DFT results

BiTh in R-3m, under uniaxial strain of -1% in the [0001] direction | DFT (PBEsol) | density of states within about 0.2 eV of the Fermi level: 1.105 states/eV per atom | mean Fermi velocity: 5.224 10⁵ m/s | uniaxial stress, positive in tension: -0.712 GPa
magnesium boron nitride (Mg₃BN₃) in P4/mmm | PET-OMat-S (machine-learned potential) | elastic constant C44: 33.74 GPa | Poisson's ratio (Hill average): 0.291 | longitudinal speed of sound in a polycrystal: 8.173 km/s | transverse speed of sound in a polycrystal: 4.433 km/s | elastic Debye temperature: 664.0 K
Ta2W3Co4 in P-3m1 | BEEF-vdW | density of states within about 0.2 eV of the Fermi level: 0.862 states/eV per atom | spin polarisation near the Fermi level: -5.84 % | largest spin moment on one atom: 1.533 μB
Al₂Ga₂N₅Sc in Imm2 | DFT (r2SCAN) | lowest optical phonon at the zone centre (negative if imaginary): 116.0 cm⁻¹
C₄Nb₂SiTi in P3m1 | DFT (PBEsol) | bulk modulus: 188 GPa
strontium yttrium ruthenate (Sr₂YRuO₆) in C2/m | hybrid DFT (HSE06) | largest spin moment on one atom: 2.187 μB; vs experiment: Sr2YRuO6 (P21/c): ordered moment = 1.96 μB (powder, for Ru, neutron diffraction)
CsRbO2 in C2/c, on the lattice of CsKO2 | GW (G0W0 from r2SCAN) | theoretical smallest direct gap: 3.954 eV
AlCoIrMn in P4₂/mmc | hybrid DFT (HSE06) (remark: doubtful: it includes the strain energy of another functional's geometry) | energy relative to the F-43m order: 28.98 meV/atom
In₂La₂MgZn in Cmcm | r2SCAN+SOC | volume: 27.8 Å³/atom
Sc3Fe2Co6Ni in R-3m | DFT (PBEsol) | density of states within about 0.4 eV of the Fermi level: 1.270 states/eV per atom | spin polarisation near the Fermi level: -36.45 % | largest spin moment on one atom: 2.151 μB
Co₈TiW₃ in P-4m2 | DFT (PBEsol) | theoretical band gap: 0.00 eV
IrMo₄ in I4/m | rSCAN | density of states within about 0.2 eV of the Fermi level: 1.073 states/eV per atom
Ni₇RuSi₈ in Cm | DFT (r2SCAN) | density of states within about 0.4 eV of the Fermi level: 0.267 states/eV per atom
BaHf₂O₆Pb in Pmm2 | DFT (r2SCAN) (remark: doubtful) | hole mass (harmonic mean over directions): 1.605 m_e
Co2NiPd in P4/nmm, on the lattice of Co2PtPd | hybrid DFT (HSE06) | net moment: 1.24 μB/atom
TaSi3C2Ge2 in P-4m2 | PET-MAD-S 1.6 (machine-learned potential) | shear modulus (Hill average): 44.05 GPa | Young's modulus (Hill average): 120.2 GPa | elastic constant C11: 257.1 GPa | elastic constant C12: 49.26 GPa | elastic constant C13: 93.11 GPa | elastic constant C33: 381.4 GPa
As₃BiGa₄ in P-43m, +1.5% shear deformation between [001] and [110] | DFT (PBEsol) (remark: doubtful: the k-mesh, or the interpolation on it, may be too coarse) | shortest distance from Bi to its first shell of neighbours: 2.642 Å | longest distance from Bi to its first shell of neighbours: 2.651 Å
zircon-type LuVO4 in I41/amd, -1% uniaxial strain along [110] | hybrid DFT (HSE06) | theoretical band gap: 4.44 eV; vs experiment: unstrained LuVO4 (I41/amd): band gap = 3.79 eV (normal-incidence reflectance maximum)
BIn₃N₈Y₄ in P3m1 | DFT (r2SCAN) | theoretical band gap: 0.38 eV
ZrIrZn5 in P4/mmm | PET-OMat-S (machine-learned potential) | shear modulus (Hill average): 39.69 GPa | Young's modulus (Hill average): 105.6 GPa | elastic constant C11: 186.7 GPa | elastic constant C12: 25.19 GPa | elastic constant C13: 90.91 GPa | elastic constant C33: 147.8 GPa
C8H12N4 in P-1, at 1 GPa | r2SCAN+D3(BJ) | volume: 8.6 Å³/atom; vs experiment: C8H12N4 (P-1) at ambient pressure: volume = 9.86 Å³/atom (183 K, diffraction)
Ge₂NiPt in Pm, (100) in-plane biaxial strain of +1.2% | DFT (r2SCAN) | longest distance from Ge to its first shell of neighbours: 2.983 Å | strain normal to the (100) plane: -1.293 %
GeSe in P63/mmc, -2.4% biaxial strain in the (10-10) plane | OFR2 | volume: 21.4 Å³/atom; vs experiment: unstrained GeSe (Pnma): volume = 22.57 Å³/atom (diffraction)
Sr3AsClBr2 in P4/mmm, +1% biaxial strain in the (001) plane | DFT (PBEsol) | volume: 33.5 Å³/atom
BaKLaS₃ in Cmcm | DFT (r2SCAN) (remark: doubtful: the cell's symmetry or starting geometry may have kept it from a lower structure) | hole mass (harmonic mean over directions): 2.209 m_e
C2I4O2Pt2 in C2/c, at 2 GPa | r2SCAN+rVV10+SOC | theoretical smallest direct gap: 1.610 eV
CoSi₂V₅ in P-4m2, under uniaxial strain of +2.4% in the [110] direction | DFT (LDA) | theoretical band gap: 0.00 eV
ordered HgTe₀.₃₇₅Se₀.₆₂₅ in Cm | hybrid DFT (HSE06) (remark: doubtful: it includes the strain energy of another functional's geometry) | energy of formation: -0.20 eV/atom
Al₃CuNi₄ in P4/mmm | PET-OMat-S (machine-learned potential) | lowest optical phonon at the zone centre (negative if imaginary): 115.8 cm⁻¹
Nb₂PdS₆ in C2/m, under uniaxial strain of -1% in the [010] direction | r2SCAN+D3(BJ) | volume: 19.2 Å³/atom
InNi₂Ta in P4/mmm | DFT (r2SCAN) | elastic constant C13: 112.6 GPa | elastic constant C33: 229.5 GPa | elastic constant C44: 46.34 GPa | Poisson's ratio (Hill average): 0.346 | longitudinal speed of sound in a polycrystal: 4.463 km/s | transverse speed of sound in a polycrystal: 2.167 km/s
Ag₂CdSiTe₄ in Aem2 | DFT (r2SCAN) | energy relative to the I-42m order: 73.77 meV/atom